First-principles data

At the TPSS level, Fe2Co2Ni in R3m (-1.2% biaxial strain in the (0001) plane) shows a density of states within about 0.2 eV of the Fermi level of 0.952 states/eV per atom, a spin polarisation near the Fermi level of -39.54 % and a largest spin moment on one atom of 2.424 μB.

According to LAK, orthorhombic V3PtB4 in Pmmm ((001)-plane biaxial strain: +3%) has a density of states within about 0.2 eV of the Fermi level of 0.675 states/eV per atom.

According to r2SCAN meta-GGA, tetragonal SrHgIn3 in I4mm has a density of states within about 0.2 eV of the Fermi level of 0.235 states/eV per atom.

According to BEEF-vdW, tetragonal ZrVNi2Ge4 in P4mm (lattice parameters set to ZrTiNi2Ge4 values) has a density of states within about 0.2 eV of the Fermi level of 0.697 states/eV per atom, a spin polarisation near the Fermi level of -18.26 % and a largest spin moment on one atom of 0.697 μB.

At the r2SCAN+rVV10 level, tetragonal MoZn in I4/mmm ((100)-plane biaxial strain: -1%) shows a density of states within about 0.2 eV of the Fermi level of 0.336 states/eV per atom, an energy relative to the unstrained cell of 3.249 meV/atom and a mean in-plane stress, positive in tension of -3.576 GPa.

According to SOGGA, orthorhombic TaVNi6 in Pmm2 ((010)-plane biaxial strain: +3.6%) has a density of states within about 0.2 eV of the Fermi level of 0.765 states/eV per atom, an energy relative to the unstrained cell of 39.07 meV/atom and a mean in-plane stress, positive in tension of 14.89 GPa.

At the HSE06 hybrid DFT level, tetragonal SnSi3C2Ge2 in P-4m2 shows a density of states within about 0.2 eV of the Fermi level of 0.146 states/eV per atom.

In the lab, unstrained Fe2B (I4/mcm) shows a magnetic anisotropy constant of 0.43 MJ/m³ (magnitude only). In the lab, unstrained Fe2B (tetragonal CuAl2-type, I4/mcm) shows an ordered moment of 1.9 μB (for Fe). According to DFT (PBEsol), Fe2B in I4/mcm (+2.4% biaxial strain in the (001) plane) has a density of states within about 0.2 eV of the Fermi level of 0.838 states/eV per atom, a spin polarisation near the Fermi level of -10.26 %, a largest spin moment on one atom of 1.795 μB, a magnetocrystalline anisotropy (positive for an easy axis) of -0.006 meV/atom, a magnetocrystalline anisotropy per volume (positive for an easy axis) of -0.111 MJ/m³ and an orbital moment of the most magnetic element of 0.042 μB.

At the DFT (PBEsol) level, W2Co3Ag3 in Amm2 shows a density of states within about 0.2 eV of the Fermi level of 1.019 states/eV per atom.

At the DFT (PBEsol) level, tetragonal Ba2RuPbS6 in P4/mmm (P = 3 GPa) shows a density of states within about 0.2 eV of the Fermi level of 0.549 states/eV per atom and a largest spin moment on one atom of 1.692 μB.

At the r2SCAN-L level, Ge3Si4C3 in Cm (+1% biaxial strain in the (100) plane) shows a density of states within about 0.2 eV of the Fermi level of 0.085 states/eV per atom.

At the PBEsol+SOC level, tetragonal Ti5Co4Al in P4/mmm ((110)-plane biaxial strain: -2%) (remark: doubtful) shows a density of states within about 0.2 eV of the Fermi level of 1.057 states/eV per atom.

At the r2SCAN meta-GGA level, cubic NbV4Rh in F-43m (+3% strain along [001], no Poisson relaxation) shows a density of states within about 0.2 eV of the Fermi level of 1.260 states/eV per atom, an energy relative to the unstrained cell of 10.89 meV/atom and a uniaxial stress, positive in tension of 7.840 GPa.

At the r2SCAN meta-GGA level, MnRhCoGe in F-43m (+1% uniaxial strain along [111]) shows a density of states within about 0.2 eV of the Fermi level of 0.270 states/eV per atom, a mean Fermi velocity of 6.542 10⁵ m/s, a spin polarisation near the Fermi level of 70.89 %, a largest spin moment on one atom of 3.616 μB, an orbital moment of the most magnetic element of 0.017 μB and an energy relative to the unstrained cell of 1.069 meV/atom.

According to HSE06 hybrid DFT, PbZrPI in R3m has a density of states within about 0.2 eV of the Fermi level of 0.319 states/eV per atom and a mean Fermi velocity of 4.191 10⁵ m/s.

At the BEEF-vdW level, monoclinic Sr3Al2Cd4 in C2/m (lattice parameters set to Sr3Al2Sn4 values) shows a density of states within about 0.2 eV of the Fermi level of 0.524 states/eV per atom.

At the HSE06+D3(BJ) level, rhombohedral NbS2 in R-3m (+2.4% (0001) biaxial strain, out-of-plane dimension fixed) shows a density of states within about 0.2 eV of the Fermi level of 0.587 states/eV per atom and a mean Fermi velocity of 4.872 10⁵ m/s.

According to r2SCAN meta-GGA, orthorhombic HfRh5 in Cmmm (P = 6 GPa) has a density of states within about 0.2 eV of the Fermi level of 1.030 states/eV per atom.

At the HSE06 hybrid DFT level, Ca2LaIr in Cmcm shows a density of states within about 0.2 eV of the Fermi level of 0.457 states/eV per atom.

According to r2SCAN meta-GGA, tetragonal Pt8Sn in I4/mmm ((110)-plane biaxial strain: -0.8%) has a density of states within about 0.2 eV of the Fermi level of 0.957 states/eV per atom, an energy relative to the unstrained cell of 1.555 meV/atom and a mean in-plane stress, positive in tension of -1.875 GPa.

According to HSE06 hybrid DFT, hexagonal MgAuBi in P6_3/mmc has a density of states within about 0.2 eV of the Fermi level of 0.398 states/eV per atom, an elastic constant C11 of 50.55 GPa, an elastic constant C12 of 124.5 GPa, an elastic constant C13 of 40.08 GPa, an elastic constant C33 of 112.5 GPa and an elastic constant C44 of 0.62 GPa.

According to PBEsol+SOC, Fe2Co in P-3m1 has a density of states within about 0.2 eV of the Fermi level of 0.729 states/eV per atom, a largest spin moment on one atom of 2.498 μB and a largest orbital moment on one atom, in size of 0.082 μB.

According to BLYP, SrLaZn2Si2 in P-3m1 (+2.25% biaxial strain in the (0001) plane) has a density of states within about 0.2 eV of the Fermi level of 0.405 states/eV per atom, an energy relative to the unstrained cell of 10.14 meV/atom and a mean in-plane stress, positive in tension of 2.694 GPa.

At the r2SCAN meta-GGA level, orthorhombic CoPd2Ni5 in Cmmm shows a density of states within about 0.2 eV of the Fermi level of 1.074 states/eV per atom, a spin polarisation near the Fermi level of -74.69 % and a largest spin moment on one atom of 2.018 μB.

According to LDA (VWN), tetragonal Ba3ScPt4 in P4/mmm has a density of states within about 0.2 eV of the Fermi level of 0.297 states/eV per atom.

According to DFT-LDA, Sc2FeCo3 in R-3m (-0.8% biaxial strain in the (0001) plane) has a density of states within about 0.2 eV of the Fermi level of 0.991 states/eV per atom, a spin polarisation near the Fermi level of -19.67 % and a largest spin moment on one atom of 1.375 μB.

According to r2SCAN meta-GGA, tetragonal AgInSb in I4mm has a density of states within about 0.2 eV of the Fermi level of 0.438 states/eV per atom and a mean Fermi velocity of 8.703 10⁵ m/s.

According to DFT (PBEsol), orthorhombic AuBiOS in Cmme has a density of states within about 0.2 eV of the Fermi level of 0.044 states/eV per atom.

According to AM05, orthorhombic Cu6GaSb in Pmm2 (strained +4.5% in shear between [001] and [100]) has a density of states within about 0.2 eV of the Fermi level of 0.266 states/eV per atom, an energy relative to the unstrained cell of 4.544 meV/atom and a shear stress of 2.550 GPa.

At the r2SCAN+SOC level, orthorhombic NbPd2 in Immm ((001)-plane biaxial strain: +2.4%) shows a density of states within about 0.2 eV of the Fermi level of 0.618 states/eV per atom, a mean Fermi velocity of 5.330 10⁵ m/s, an energy relative to the unstrained cell of 19.96 meV/atom and a mean in-plane stress, positive in tension of 8.190 GPa.

At the rev-vdW-DF2 level, rhombohedral Ga4BN4As in R3m shows a density of states within about 0.2 eV of the Fermi level of 0.117 states/eV per atom.

At the r2SCAN+rVV10 level, tetragonal Cr2B ((001)-plane biaxial strain: +1%) shows a density of states within about 0.2 eV of the Fermi level of 0.773 states/eV per atom, an energy relative to the unstrained cell of 3.388 meV/atom and a mean in-plane stress, positive in tension of 5.575 GPa.